Calculated properties

r2SCAN+D4 gives AsP [P-3m1] a volume of 23.4 Å³ per atom.
r2SCAN predicts that Y3ScHf4Ag4 [Cm] has a calculated energy band gap of 0.00 eV.
PBEsol predicts that Y3Zr [Pm-3m] has a formation energy of 0.10 eV atom⁻¹.
HSE06 predicts that ScY3Ag2 [P4/mmm] (on the lattice of LaY3Ag2) has a DOS near EF (about ±0.2 eV) of 0.989 states/eV per atom.
LDA predicts that Mg2Si2AsP3 [C2] (remark: doubtful: it includes the strain energy of another functional's geometry) has an enthalpy of mixing ΔH_mix from the I-42d end members MgSiP2 and MgSiAs2 of 2.116 meV atom⁻¹.
PBEsol gives Au2ZnSiS2Te2 [C2] (remark: doubtful) a mean electronic dielectric constant ε∞ of 10.37 and a direction-averaged n(0) of 3.219.
PBEsol predicts that HfTiZr6 [Cmmm] (remark: without LO-TO splitting) has a maximum zone-center phonon frequency (no LO-TO splitting) of 193 cm-1.
PBEsol predicts that Cs2AcLaS3O [Pm] has a wavenumber of the lowest-lying optical phonon at the Brillouin zone centre (negative if imaginary) of 38.74 cm-1, a mean electronic dielectric constant ε∞ of 4.607 and a direction-averaged n(0) of 2.147.
r2SCAN+SOC gives AgIn4AlSe8 [P-42m] (remark: doubtful) a directional harmonic mean hole mass ⟨1/mh*⟩⁻¹ of 1.044 m₀.
PET-MAD-S 1.6 (machine-learned potential) predicts that ScBi2S4Br [C2/m] has a K0 of 31 GPa.
PBEsol gives K2NaRhI4Br2 [C2/m] a volume of 36.6 Å³ per atom.
Experimentally, Si3N4 (P63/m) has a highest zone-centre phonon of 1047 cm⁻¹ (Raman). MACE-MPA-0 (machine-learned potential) predicts that gamma-silicon nitride (remark: without LO-TO splitting) has a maximum zone-center phonon frequency (no LO-TO splitting) of 939 cm-1.